DFT results

According to HSE06, ordered Hf1.5Ti0.5Ru (space group Amm2) has a N(E) within ~0.2 eV of EF of 0.625 states/eV per atom.

According to optPBE-vdW, Cu2AgS2O10 (space group C2/m) (uniaxial strain ∥ [010]: -3%) has a spectral reflectance at 589 nm of 10.54 %, a real refractive index (589 nm) of 1.066, an optical extinction coefficient at a wavelength of 589 nm of 0.706, a real refractive index (193 nm) of 1.975 and an optical extinction coefficient at a wavelength of 193 nm of 0.205.

According to PBEsol, PbCd2ZnSe4 (lead cadmium zinc selenide) (space group Cm) has a volume of 28.2 A^3/atom.

According to rVV10, C10H10O2S2 (space group C2/c) ((010) plane strained biaxially by -0.75%) has an electron band mass of 2.61 m0.

At the r2SCAN level, the Pu-Tl compound PuTl3 (space group Pm-3m) ((111) plane strained biaxially by +1.5%) shows a N(E) within ~0.4 eV of EF of 1.470 states/eV per atom and a maximum atom-resolved spin moment of 5.617 μB.

In the lab, GaTe (monoclinic layered, C2/m) at ambient pressure shows a band gap of 1.66 eV (photoluminescence). At the HSE06 level, rock-salt gallium(II) telluride (space group Fm-3m) (at p = 6 GPa) shows a calculated energy band gap of 0.00 eV.

At the PBEsol level, ordered La2Ni2GeAs0.5P0.5 (space group Imm2) (uniaxial strain ∥ [010]: +0.8%) shows a volume of 20.0 A^3/atom.

According to PBEsol, Al7NSb6 (space group I-4m2) has a heat of formation of -0.07 eV atom⁻¹.

According to r2SCAN, CuGe2As3 (space group Imm2) has a lattice parameter a of 3.970 Å, a lattice parameter b of 11.83 Å, a cell length c of 5.621 Å, a theoretical density of 5.453 g cm⁻³ and a ⟨dNN⟩ of 2.376 Å.

According to SevenNet-l3i5 (machine-learned potential), the Ag-Cu compound AgCu (space group P4/mmm) has a volume of 15.0 A^3/atom.

According to r2SCAN, Pt2Si3 (platinum silicide) (space group P63/mmc) (ε_biax = +3% in the (10-10) plane, all other strains zero) has a N(E) within ~0.2 eV of EF of 0.293 states/eV per atom and a mean in-plane stress (negative in compression) of 10.68 GPa.

At the AM05 level, Ni2AuCuSn4 (space group P-3m1) shows a heat of formation of -0.24 eV atom⁻¹.